Relaxed structures from a DFT study of S on Se's site in Bi2Se3 (R-3m)

They can include metastable forms and reference structures, such as a clean host or a free molecule. Learned potentials proposed many of the starting structures, and made any amorphous part.

A periodic cell (Bi20SSe29), relaxed in r2SCAN+rVV10:
50
Lattice="-10.3616 3.5894 0 -4.1447 -4.7858 -9.76 -6.217 -5.9823 9.76" pbc="T T T"
Bi -12.463 -2.368 -7.884
Bi -8.297 -2.389 -7.834
Se -14.501 -3.565 -6.305
Se -6.206 -3.583 -6.308
Se -10.4 -3.549 -6.316
Se -12.443 0.014 -6.31
Se -12.447 -4.794 -3.48
Se -8.306 -4.79 -3.479
Se -14.517 -1.212 -3.476
Se -6.225 -1.212 -3.473
Se -16.632 -4.829 -3.447
Se -10.367 -1.16 -3.441
Bi -18.689 -5.997 -1.875
Bi -14.516 -5.987 -1.929
Bi -10.373 -5.978 -1.929
Bi -6.232 -5.988 -1.931
Bi -12.441 -2.391 -1.928
Bi -8.298 -2.387 -1.925
Bi -4.151 -2.398 -1.922
Bi -10.365 1.23 -1.875
Se -16.572 -7.176 -0.004
Se -12.445 -7.171 -0.008
Se -8.289 -7.165 -0.003
Se -14.509 -3.586 -0.007
Se -10.365 -3.591 0.001
Se -6.219 -3.593 0.004
Se -12.442 -0.012 0.005
Se -8.281 -0.007 0.004
Se -4.152 -0.002 -0.001
S -0.003 -0.002 0.003
Bi -10.367 -8.411 1.872
Bi -16.574 -4.777 1.926
Bi -12.429 -4.789 1.92
Bi -8.288 -4.791 1.927
Bi -14.498 -1.188 1.929
Bi -10.352 -1.201 1.93
Bi -6.21 -1.192 1.927
Bi -2.037 -1.178 1.872
Se -10.361 -6.019 3.441
Se -4.096 -2.353 3.448
Se -14.504 -5.967 3.471
Se -6.212 -5.967 3.477
Se -12.42 -2.386 3.475
Se -8.282 -2.383 3.479
Se -8.287 -7.194 6.308
Se -14.522 -3.592 6.309
Se -10.329 -3.628 6.311
Se -6.23 -3.615 6.304
Bi -12.43 -4.793 7.835
Bi -8.27 -4.805 7.879

A periodic cell (Bi20SSe29, charge +2), relaxed in r2SCAN+rVV10:
50
Lattice="-10.3616 3.5894 0 -4.1447 -4.7858 -9.76 -6.217 -5.9823 9.76" pbc="T T T"
Bi -8.232 -2.345 -7.853
Bi -12.44 -2.431 -7.78
Se -10.423 -3.515 -6.305
Se -12.467 -0.014 -6.283
Se -6.225 -3.528 -6.186
Se -14.351 -3.732 -6.099
Se -16.659 -4.787 -3.464
Se -12.424 -4.751 -3.455
Se -8.297 -4.723 -3.499
Se -14.512 -1.196 -3.471
Se -6.19 -1.178 -3.486
Se -10.377 -1.112 -3.423
Bi -18.636 -5.927 -1.977
Bi -10.342 -5.92 -1.96
Bi -4.106 -2.395 -1.989
Bi -14.495 -5.957 -1.903
Bi -6.256 -5.917 -1.908
Bi -12.44 -2.373 -1.868
Bi -8.27 -2.334 -1.906
Bi -10.434 1.197 -1.853
Se -12.466 -7.181 -0.085
Se -16.591 -7.18 -0.007
Se -8.294 -7.194 -0.011
Se -14.531 -3.583 0
Se -10.337 -3.595 -0.006
Se -6.2 -3.566 0.004
Se -8.252 -0.003 0.017
Se -3.333 -0.013 0.013
S -1.054 0.01 -0.013
Se -12.408 0.004 0.084
Bi -10.416 -8.416 1.932
Bi -8.253 -4.859 1.89
Bi -16.604 -4.828 1.916
Bi -12.437 -4.803 1.865
Bi -10.362 -1.227 1.897
Bi -14.518 -1.258 1.963
Bi -6.216 -1.262 1.985
Bi -2.042 -1.367 2.379
Se -10.36 -6.049 3.425
Se -14.495 -5.996 3.462
Se -6.215 -6.033 3.497
Se -12.431 -2.427 3.454
Se -8.209 -2.403 3.459
Se -4.248 -2.493 3.648
Se -10.498 -3.456 6.094
Se -6.091 -3.495 6.114
Se -8.263 -7.243 6.184
Se -14.443 -3.652 6.319
Bi -8.289 -4.62 7.381
Bi -12.412 -4.745 7.778

A periodic cell (Bi20SSe29), relaxed in r2SCAN+rVV10:
50
Lattice="-10.3616 3.5894 0 -4.1447 -4.7858 -9.76 -6.217 -5.9823 9.76" pbc="T T T"
Bi -12.425 -2.392 -7.833
Bi -8.275 -2.395 -7.836
Se -14.497 -3.568 -6.274
Se -10.345 -3.577 -6.28
Se -6.192 -3.583 -6.276
Se -12.443 0.003 -6.268
Se -16.571 -4.783 -3.497
Se -12.446 -4.78 -3.493
Se -8.286 -4.789 -3.497
Se -10.377 -1.199 -3.499
Se -6.218 -1.215 -3.492
S -14.51 -1.2 -3.329
Bi -18.645 -5.972 -1.942
Bi -14.51 -5.985 -1.941
Bi -10.365 -5.975 -1.945
Bi -6.201 -5.964 -1.939
Bi -12.464 -2.371 -1.941
Bi -8.301 -2.388 -1.947
Bi -4.146 -2.425 -1.937
Bi -10.366 1.199 -1.941
Se -16.572 -7.182 -0.009
Se -12.427 -7.179 -0.014
Se -8.271 -7.162 -0.022
Se -14.51 -3.592 -0.004
Se -10.377 -3.58 -0.013
Se -6.221 -3.584 -0.005
Se -12.431 0.004 0.001
Se -8.285 -0.002 -0.007
Se -4.141 -0.015 -0.013
Bi -10.357 -8.376 1.922
Bi -16.585 -4.796 1.925
Bi -12.425 -4.79 1.922
Bi -8.287 -4.787 1.92
Bi -14.501 -1.192 1.929
Bi -10.355 -1.191 1.93
Bi -6.208 -1.194 1.924
Bi -2.065 -1.203 1.924
Se -14.504 -5.976 3.474
Se -10.352 -5.971 3.479
Se -6.216 -5.975 3.473
Se -12.43 -2.386 3.476
Se -8.282 -2.382 3.476
Se -4.135 -2.381 3.484
Se -8.295 -7.197 6.265
Se -14.51 -3.597 6.268
Se -10.364 -3.604 6.259
Se -6.22 -3.599 6.264
Bi -12.433 -4.789 7.819
Bi -8.293 -4.789 7.816
Se -16.571 -2.389 9.752

A periodic cell (Bi20SSe29, charge +2), relaxed in r2SCAN+rVV10 with forces of up to 0.12 eV/Å left:
50
Lattice="-10.3616 3.5894 0 -4.1447 -4.7858 -9.76 -6.217 -5.9823 9.76" pbc="T T T"
Se -4.157 -4.781 -9.719
Bi -8.302 -2.325 -7.801
Bi -12.404 -2.287 -7.723
Se -10.318 -3.56 -6.288
Se -6.223 -3.5 -6.274
Se -12.381 0.104 -6.286
Se -14.492 -3.102 -5.728
S -14.513 -1.757 -3.912
Se -16.64 -4.892 -3.472
Se -12.412 -4.874 -3.479
Se -8.323 -4.812 -3.477
Se -10.347 -1.209 -3.471
Se -6.184 -1.187 -3.468
Bi -12.459 -2.441 -2.058
Bi -6.233 -6.087 -2.042
Bi -10.337 -6.048 -1.957
Bi -18.692 -6.034 -1.883
Bi -14.503 -6 -1.922
Bi -8.245 -2.36 -1.925
Bi -4.113 -2.264 -1.86
Bi -10.377 1.175 -1.885
Se -8.2 -7.135 -0.056
Se -12.431 -7.171 -0.002
Se -14.494 -3.593 -0.04
Se -6.211 -3.595 -0.022
Se -10.431 -3.444 0.023
Se -4.085 -0.144 -0.041
Se -12.438 0.003 -0.003
Se -8.297 0.012 0.013
Se -16.648 -7.212 0.052
Bi -10.397 -1.325 1.846
Bi -10.364 -8.364 1.922
Bi -12.451 -4.81 1.939
Bi -8.245 -4.802 1.932
Bi -16.539 -4.737 1.884
Bi -14.493 -1.168 1.879
Bi -6.265 -1.221 1.911
Bi -2.063 -1.148 2.054
Se -12.435 -2.401 3.447
Se -14.519 -5.986 3.502
Se -10.348 -5.95 3.462
Se -6.202 -5.956 3.468
Se -8.327 -2.393 3.453
Se -4.172 -2.373 3.467
Se -8.285 -7.159 6.306
Se -14.524 -3.609 6.286
Se -10.371 -3.62 6.291
Se -6.201 -3.586 6.258
Bi -12.476 -4.768 7.818
Bi -8.271 -4.761 7.82

A periodic cell (Bi38SSe56), relaxed in r2SCAN+rVV10:
95
Lattice="-4.1447 9.5717 -9.76 -14.5063 3.5894 0 -4.1447 11.9646 9.76" pbc="T T T"
Bi -16.61 11.98 -7.876
Bi -12.443 11.965 -7.83
Bi -8.298 11.967 -7.826
Se -4.145 7.189 -6.29
Se -14.544 10.792 -6.299
Se -10.368 10.772 -6.268
Se -6.211 10.765 -6.291
Se -16.59 14.354 -6.292
Se -12.437 14.36 -6.272
Se -8.293 14.363 -6.27
Se -10.394 5.964 -3.469
Se -6.216 5.981 -3.497
Se -16.58 9.575 -3.494
Se -12.437 9.577 -3.495
Se -8.287 9.571 -3.495
Se -4.143 9.575 -3.492
Se -14.506 13.167 -3.491
Se -10.358 13.166 -3.492
Se -6.218 13.163 -3.493
Se -16.576 16.751 -3.49
Se -12.431 16.752 -3.49
Se -8.287 16.793 -3.464
Bi -12.457 4.774 -1.894
Bi -8.289 4.788 -1.939
Bi -4.142 4.786 -1.936
Bi -14.506 8.384 -1.938
Bi -10.363 8.377 -1.94
Bi -6.214 8.377 -1.938
Bi -16.577 11.97 -1.935
Bi -12.431 11.972 -1.935
Bi -8.288 11.966 -1.935
Bi -18.649 15.56 -1.934
Bi -14.503 15.558 -1.931
Bi -10.356 15.561 -1.932
Bi -6.216 15.56 -1.935
Bi -16.575 19.145 -1.932
Bi -12.433 19.144 -1.935
Bi -8.286 19.178 -1.888
S 0 0.001 -0.001
Se -10.354 3.589 -0.005
Se -6.219 3.591 -0.003
Se -2.079 3.598 -0.002
Se -12.431 7.187 -0.005
Se -8.29 7.179 -0.007
Se -4.144 7.178 -0.003
Se -14.506 10.772 -0.002
Se -10.364 10.768 -0.003
Se -6.216 10.767 -0.002
Se -16.579 14.361 0
Se -12.431 14.36 0
Se -8.289 14.356 -0.001
Se -18.651 17.949 0
Se -14.505 17.948 0.004
Se -10.364 17.941 0.002
Se -20.717 21.53 -0.001
Se -16.576 21.537 0
Se -12.441 21.539 0.001
Bi -14.51 5.95 1.885
Bi -10.363 5.984 1.931
Bi -6.221 5.982 1.929
Bi -16.579 9.568 1.932
Bi -12.44 9.566 1.93
Bi -8.292 9.569 1.928
Bi -4.145 9.568 1.932
Bi -14.508 13.161 1.932
Bi -10.364 13.156 1.932
Bi -6.218 13.158 1.932
Bi -8.29 16.744 1.934
Bi -16.582 16.751 1.935
Bi -12.432 16.751 1.937
Bi -18.653 20.342 1.933
Bi -14.506 20.34 1.936
Bi -10.338 20.354 1.889
Se -14.509 8.334 3.461
Se -10.364 8.375 3.488
Se -6.219 8.376 3.487
Se -16.577 11.964 3.49
Se -12.438 11.962 3.489
Se -8.289 11.961 3.488
Se -18.652 15.552 3.489
Se -14.508 15.556 3.492
Se -10.358 15.551 3.493
Se -6.216 15.553 3.49
Se -16.579 19.146 3.494
Se -12.402 19.164 3.466
Se -14.502 10.764 6.267
Se -10.358 10.768 6.269
Se -6.206 10.774 6.289
Se -8.251 14.336 6.296
Se -16.584 14.362 6.287
Se -12.428 14.357 6.265
Se -18.65 17.939 6.286
Bi -14.498 13.161 7.823
Bi -10.353 13.162 7.827
Bi -6.186 13.149 7.871

A periodic cell (Bi20SSe29), relaxed in HSE06:
50
Lattice="-10.3616 3.5894 0 -4.1447 -4.7858 -9.76 -6.217 -5.9823 9.76" pbc="T T T"
Bi -12.462 -2.372 -7.894
Bi -8.295 -2.393 -7.844
Se -14.501 -3.57 -6.335
Se -10.4 -3.555 -6.346
Se -6.206 -3.587 -6.337
Se -12.444 0.009 -6.34
Se -12.446 -4.789 -3.451
Se -16.632 -4.823 -3.417
Se -8.306 -4.786 -3.449
Se -14.517 -1.206 -3.446
Se -10.367 -1.155 -3.412
Se -6.226 -1.206 -3.443
Bi -18.692 -5.995 -1.866
Bi -14.518 -5.983 -1.919
Bi -10.375 -5.975 -1.919
Bi -6.234 -5.984 -1.92
Bi -12.442 -2.387 -1.918
Bi -8.3 -2.384 -1.915
Bi -4.153 -2.394 -1.913
Bi -10.368 1.233 -1.865
Se -16.572 -7.175 -0.004
Se -12.445 -7.171 -0.008
Se -8.289 -7.166 -0.003
Se -14.509 -3.587 -0.007
Se -10.365 -3.591 0.001
Se -6.219 -3.593 0.005
Se -12.442 -0.012 0.005
Se -8.281 -0.008 0.004
Se -4.152 -0.002 -0.001
S -0.003 -0.002 0.003
Bi -10.364 -8.414 1.862
Bi -16.573 -4.781 1.916
Bi -12.426 -4.791 1.911
Bi -8.286 -4.795 1.917
Bi -14.495 -1.192 1.918
Bi -10.35 -1.204 1.92
Bi -6.209 -1.196 1.918
Bi -2.035 -1.18 1.863
Se -14.504 -5.973 3.44
Se -10.361 -6.024 3.411
Se -6.212 -5.973 3.447
Se -12.42 -2.39 3.446
Se -8.282 -2.389 3.449
Se -4.096 -2.359 3.418
Se -8.286 -7.188 6.338
Se -14.523 -3.588 6.338
Se -10.329 -3.623 6.341
Se -6.23 -3.61 6.334
Bi -12.432 -4.789 7.846
Bi -8.272 -4.802 7.888

A periodic cell (Bi20SSe29, charge +2), relaxed in HSE06:
50
Lattice="-10.3616 3.5894 0 -4.1447 -4.7858 -9.76 -6.217 -5.9823 9.76" pbc="T T T"
Bi -8.223 -2.338 -7.859
Bi -12.419 -2.44 -7.78
Se -10.418 -3.527 -6.343
Se -12.467 -0.008 -6.321
Se -6.222 -3.531 -6.21
Se -14.349 -3.726 -6.133
Se -8.297 -4.733 -3.457
Se -6.191 -1.184 -3.451
Se -16.664 -4.785 -3.431
Se -12.432 -4.752 -3.424
Se -14.516 -1.194 -3.436
Se -10.379 -1.112 -3.385
Bi -18.62 -5.912 -1.968
Bi -4.104 -2.397 -1.986
Bi -14.496 -5.961 -1.889
Bi -10.348 -5.916 -1.95
Bi -6.263 -5.92 -1.893
Bi -12.444 -2.373 -1.856
Bi -8.269 -2.335 -1.892
Bi -10.447 1.186 -1.85
Se -12.475 -7.184 -0.085
Se -16.583 -7.179 -0.004
Se -8.29 -7.188 -0.004
Se -14.524 -3.584 0
Se -10.34 -3.594 -0.008
Se -6.204 -3.571 -0.002
Se -8.258 -0.005 0.013
Se -3.329 -0.012 0.012
S -1.071 0.01 -0.012
Se -12.402 0.006 0.085
Bi -10.422 -8.41 1.933
Bi -8.244 -4.859 1.874
Bi -16.601 -4.826 1.903
Bi -12.433 -4.803 1.851
Bi -10.356 -1.222 1.882
Bi -14.512 -1.261 1.954
Bi -6.228 -1.28 1.975
Bi -2.052 -1.368 2.368
Se -10.354 -6.05 3.389
Se -14.489 -5.994 3.424
Se -12.422 -2.426 3.419
Se -8.203 -2.404 3.428
Se -6.213 -6.025 3.457
Se -4.256 -2.498 3.621
Se -10.501 -3.455 6.126
Se -6.087 -3.497 6.145
Se -8.268 -7.24 6.211
Se -14.447 -3.64 6.359
Bi -8.288 -4.619 7.393
Bi -12.424 -4.735 7.776

A periodic cell (Bi20SSe29), relaxed in DD-RSH-CAM:
50
Lattice="-10.3616 3.5894 0 -4.1447 -4.7858 -9.76 -6.217 -5.9823 9.76" pbc="T T T"
Bi -12.461 -2.372 -7.887
Bi -8.295 -2.393 -7.838
Se -14.501 -3.569 -6.318
Se -10.399 -3.553 -6.329
Se -6.205 -3.586 -6.321
Se -12.443 0.01 -6.323
Se -12.447 -4.79 -3.467
Se -8.306 -4.787 -3.466
Se -14.518 -1.208 -3.463
Se -6.226 -1.208 -3.459
Se -16.633 -4.824 -3.433
Se -10.367 -1.156 -3.428
Bi -18.692 -5.995 -1.873
Bi -14.518 -5.984 -1.926
Bi -10.375 -5.975 -1.926
Bi -6.234 -5.984 -1.927
Bi -12.443 -2.387 -1.925
Bi -8.301 -2.385 -1.922
Bi -4.153 -2.395 -1.92
Bi -10.368 1.232 -1.872
Se -16.572 -7.175 -0.004
Se -12.445 -7.171 -0.008
Se -8.289 -7.166 -0.003
Se -14.509 -3.587 -0.007
Se -10.365 -3.591 0.001
Se -6.219 -3.593 0.005
Se -12.442 -0.012 0.005
Se -8.281 -0.008 0.004
Se -4.152 -0.002 -0.001
S -0.003 -0.002 0.003
Bi -10.364 -8.413 1.869
Bi -16.573 -4.781 1.923
Bi -12.426 -4.791 1.918
Bi -8.286 -4.795 1.924
Bi -14.495 -1.192 1.925
Bi -10.349 -1.203 1.927
Bi -6.209 -1.196 1.924
Bi -2.035 -1.18 1.87
Se -10.361 -6.023 3.428
Se -4.096 -2.358 3.434
Se -14.504 -5.971 3.457
Se -6.211 -5.972 3.464
Se -12.42 -2.389 3.462
Se -8.282 -2.387 3.465
Se -8.286 -7.189 6.322
Se -14.523 -3.589 6.322
Se -10.329 -3.624 6.325
Se -6.23 -3.611 6.317
Bi -12.432 -4.789 7.839
Bi -8.272 -4.802 7.882

A periodic cell (Bi20SSe29, charge +2), relaxed in DD-RSH-CAM:
50
Lattice="-10.3616 3.5894 0 -4.1447 -4.7858 -9.76 -6.217 -5.9823 9.76" pbc="T T T"
Bi -8.222 -2.337 -7.856
Bi -12.423 -2.435 -7.773
Se -10.416 -3.525 -6.343
Se -12.472 -0.002 -6.311
Se -6.222 -3.537 -6.206
Se -14.349 -3.723 -6.114
Se -8.301 -4.734 -3.469
Se -6.189 -1.187 -3.461
Se -16.662 -4.783 -3.436
Se -12.436 -4.75 -3.431
Se -14.52 -1.199 -3.447
Se -10.376 -1.111 -3.39
Bi -18.621 -5.913 -1.976
Bi -10.349 -5.924 -1.953
Bi -4.103 -2.401 -1.985
Bi -14.499 -5.963 -1.893
Bi -6.262 -5.918 -1.898
Bi -12.442 -2.365 -1.861
Bi -8.272 -2.337 -1.899
Bi -10.448 1.19 -1.853
Se -12.472 -7.185 -0.086
Se -16.59 -7.183 -0.004
Se -8.291 -7.193 -0.003
Se -14.525 -3.582 -0.001
Se -10.34 -3.596 -0.006
Se -6.204 -3.567 -0.003
Se -8.254 0 0.012
Se -3.327 -0.011 0.01
S -1.066 0.009 -0.012
Se -12.404 0.006 0.085
Bi -10.426 -8.409 1.931
Bi -8.244 -4.856 1.879
Bi -16.597 -4.828 1.911
Bi -12.435 -4.813 1.856
Bi -10.355 -1.221 1.887
Bi -14.513 -1.253 1.956
Bi -6.225 -1.279 1.981
Bi -2.053 -1.374 2.374
Se -14.491 -5.993 3.435
Se -10.348 -6.049 3.395
Se -12.421 -2.428 3.427
Se -8.205 -2.406 3.435
Se -6.211 -6.024 3.467
Se -4.256 -2.493 3.641
Se -10.498 -3.46 6.109
Se -6.084 -3.5 6.125
Se -8.27 -7.234 6.208
Se -14.451 -3.644 6.357
Bi -8.286 -4.611 7.386
Bi -12.42 -4.739 7.771
